DFT results

D022 TiAl3 (I4/mmm), +0.75% biaxial strain in the (001) plane
functional: PBE
volume: 16.1 Å³/atom

fluorite CeO2, biaxially strained by +2.25% in the (001) plane
functional: PET-OMat-S+D3(BJ) (machine-learned potential)
volume: 13.8 Å³/atom
expt.: unstrained CeO2 (Fm-3m): volume 13.19 Å³/atom (295 K, diffraction)